Calculated properties

Within MACE-MPA-0 (machine-learned potential), orthorhombic Al2GaAs3 (space group Imm2) (uniaxially strained by -3.6% along [100]) is found to have a volume of 23.1 Å³/atom.

Within PBEsol, PbCdSTe (space group P4/mmm) (at 2 GPa) is found to have a volume of 25.9 Å³/atom.

Within rev-vdW-DF2, hexagonal AlBN2 (space group P-6m2) is found to have a volume of 12.4 Å³/atom.

tetragonal zirconium dioxide (pressure: 3 GPa) was studied in rigid-ion Morse (force field) (remark: doubtful), where its volume equals 10.9 Å³/atom. Experiment gives ZrO2 (P42/nmc) at ambient pressure a volume of 11.13 Å³/atom (diffraction).

hexagonal cadmium sulphide (space group P6_3/mmc) was studied in rev-vdW-DF2, where its volume equals 20.7 Å³/atom. Experiment gives CdS (F-43m) a volume of 24.81 Å³/atom (diffraction).

tetragonal SnHfSr2O6 (space group I4/m) was studied in TPSS, where its volume equals 13.6 Å³/atom.

Within PBE, orthorhombic CoHfB (space group Pmma) is found to have a volume of 11.8 Å³/atom.

Within SevenNet-l3i5 (machine-learned potential), B2 PtSc is found to have a volume of 18.1 Å³/atom. In experiments on it, the volume is 17.48 Å³/atom (diffraction).